BP [P6₃/mmc] / DFT-HSE06 / theoretical direct gap Eg,dir: 1.352 eV / harmonic mean of the directional hole effective masses: 0.372 m0 [experiment: BP (F-43m): smallest direct gap 4.25 eV (film, photo- and electroreflectance)]